First-principles data

According to PBEsol, WNbO4 (Pmn21) (remark: doubtful: it includes the strain energy of another functional's geometry) has an E_f of -2.26 eV atom⁻¹.
At the vdW-DF-C09 level, Sn3GeO8 (Immm) shows an electron effective mass m* of 0.17 m_0.
At the GFN1-xTB (tight binding) level, PbTe (Fm-3m) (at 4 gigapascals) shows a volume of 29.0 Å³/atom. As measured, PbTe (Fm-3m) at ambient pressure has a volume of 33.61 Å³/atom (298 K, diffraction).
At the r²SCAN level, cubic MnRbF3 shows a maximum local spin moment of 4.547 μB.
According to PBE, KNaH2Te2 (Pm) (+3.6% uniaxial strain along [010]) has an orientationally averaged effective hole mass (harmonic average) of 0.637 m_0, an elastic strain energy of -0.055 meV per atom and a uniaxial tensile stress (negative in compression) of 0.057 GPa.
According to GLLB-SC, a sheet of GaS (+1.5% uniaxial strain in its plane, at right angles to a shortest lattice vector, other dimensions held) has a calculated bandgap of 3.88 eV.
According to SevenNet-l3i5 (machine-learned potential), AuLiB2C2 (P-3m1) has an elastic stiffness coefficient c44 of 4.28 GPa and a ν (Hill average) of 0.310.
At the PBEsol level, SnGaMo3Zr3 (R3) (at 9 gigapascals) shows a volumetric strain of -4.989 %.
According to MACE-MPA-0 (machine-learned potential), zinc-blende ScN (F-43m) (at 4.5 GPa) has a volume of 14.3 Å³/atom. Experimentally, ScN (Fm-3m) at ambient pressure has a volume of 11.46 Å³/atom (diffraction).
According to optB88-vdW, α-GeTe (at 1 gigapascals) has a calculated bandgap of 0.59 eV. Experiment gives GeTe (R3m) at ambient pressure an optical gap of 0.5 eV.
At the PBE level, L10 NiFe (P4/mmm) (remark: without LO-TO splitting) shows a highest phonon wavenumber at q = 0 (without LO–TO splitting) of 290 cm-1.
At the PBEsol level, SnGeSi (Imm2) (+2% [100] uniaxial strain) shows a mean density of states in a window of roughly ±0.2 eV centred on EF of 0.062 states/eV per atom, an elastic strain energy of 2.611 meV per atom and a uniaxial tensile stress (negative in compression) of 1.743 GPa.
At the r²SCAN level, Ti3WIrCu5 (Amm2) shows a maximum first-shell Cu–neighbour separation r_max of 3.105 Å.
At the PBE level, O1-NiO2 (P-3m1) (+1% biaxial strain in the (0001) plane) shows a calculated direct band gap of 1.016 eV.
At the PBEsol level, In2NAs (P3m1) (-1% (0001) biaxial strain) shows a cell parameter a of 3.827 Å, a c lattice constant of 6.625 Å, a crystal density of 6.296 g/cm3, an average distance from each atom to its closest neighbor of 2.286 Å, a distance from indium to the closest atom in its first coordination shell of 2.163 Å and a maximum first-shell In–neighbour separation r_max of 2.278 Å.
According to EAM (force field), Ni2PtCo9 (P4/mmm) has a G_VRH of 61.59 GPa, a modulus of elasticity (Hill average) of 165.9 GPa, an elastic stiffness coefficient c11 of 221.7 GPa, an elastic stiffness coefficient c12 of 158.8 GPa, an elastic stiffness coefficient c13 of 159.9 GPa and an elastic stiffness coefficient c33 of 219.1 GPa.
According to rVV10, Ge2SnMgO4 (P4mm) (at 3 gigapascals) has a cell parameter a of 3.793 Å, a c lattice constant of 8.233 Å, a crystal density of 4.939 g/cm3, an average distance from each atom to its closest neighbor of 2.077 Å, a distance from germanium to the closest atom in its first coordination shell of 2.111 Å and a maximum first-shell Ge–neighbour separation r_max of 2.124 Å.
At the HSE06 level, AlB2N3 (R32) shows a calculated direct band gap of 3.478 eV.
At the PBE level, ZrNi (P4/nmm) (at 7.5 GPa) shows a mean density of states in a window of roughly ±0.2 eV centred on EF of 0.982 states/eV per atom and a ⟨vF⟩ of 3.059 10⁵ m/s.
At the GW (G0W0 from PBE) level, ZnCdSeTe (P3m1) (lattice fixed to that of MgZnSeTe) shows a calculated bandgap of 1.60 eV.
According to LDA, a nanosheet of GaBiSe2Te (remark: doubtful) has an electron affinity (EA) of 5.53 eV.
According to PBEsol, W3HfC2 (P63/mmc) (under biaxial strain of +2% in the (0001) plane, other dimensions fixed) has an average distance from each atom to its closest neighbor of 2.297 Å, a distance from hafnium to the closest atom in its first coordination shell of 3.077 Å and a maximum first-shell Hf–neighbour separation r_max of 3.099 Å.
At the PBE level, TlYOSe (Pmm2) (+0.8% (010) biaxial strain) shows a calculated bandgap of 0.58 eV.
At the PBEsol level, baddeleyite-type NbNO (+3% (001) biaxial strain) shows a volume of 10.9 Å³/atom. In experiments on unstrained NbNO (P21/c), the volume is 10.65 Å³/atom (diffraction).
According to LDA, AlGaB2N4 (Pm) (remark: doubtful: it includes the strain energy of another functional's geometry) has an E_f of -0.95 eV atom⁻¹.
At the PBE level, MoGeSi (P21/m) (+1% [100] uniaxial strain) shows a calculated bandgap of 0.00 eV.
According to PET-OMat-S (machine-learned potential), ScPtCdAl (F-43m) has an E_f of -0.54 eV atom⁻¹.
According to PBE, CoAgInSb (Pmn21) (on the lattice of CoAgAlSb) has a calculated bandgap of 0.00 eV.
According to WC, Sr (Im-3m) has an elastic stiffness coefficient c44 of 16.93 GPa and a ν (Hill average) of 0.253. In the lab, Sr (fcc, Fm-3m) shows a Poisson's ratio of 0.28 (polycrystal, derived from measured elastic moduli).
According to MACE-MPA-0 (machine-learned potential), Ru2NbTi (P4/mmm) has a G_VRH of 72.50 GPa, a modulus of elasticity (Hill average) of 196.1 GPa, an elastic stiffness coefficient c11 of 363.6 GPa, an elastic stiffness coefficient c12 of 119.2 GPa, an elastic stiffness coefficient c13 of 175.3 GPa and an elastic stiffness coefficient c33 of 326.4 GPa.
At the r²SCAN level, AlCuAg (P3m1) shows a mean density of states in a window of roughly ±0.2 eV centred on EF of 0.281 states/eV per atom and a ⟨vF⟩ of 9.786 10⁵ m/s.
According to PET-OMat-S (machine-learned potential), PbMgLi2 (P63/mmc) has a lowest zone-center optical phonon frequency (negative if imaginary) of -66.75 cm-1.